Simulation summary

| crystal | space group | system | functional | theoretical band gap [eV] | observed |
|---|---|---|---|---|---|
| Mg2CdZnTe4 | Pmm2 | - | r2SCAN0 | 3.38 | - |
| InGaN2 | P3m1 | - | rSCAN | 0.68 | In0.5Ga0.5N (alloy, wurtzite, P63mc): band gap 1.75 eV (film, 295 K, optical absorption) |
| PNO2F6 | C2/m | - | HISS | 6.90 | - |
| CaPd5Si | P4/mmm | - | HSE06 | 0.00 | - |
| ScNiCoIn | F-43m | on the lattice of ScIrCoIn | HSE06 | 0.00 | - |
| BaLaI5 | C2/c | - | r2SCAN | 2.60 | - |
| MgCdSe2 | Cm | - | LDA | 1.40 | - |
| K2PdTe2 | Immm | - | DSH | 1.21 | - |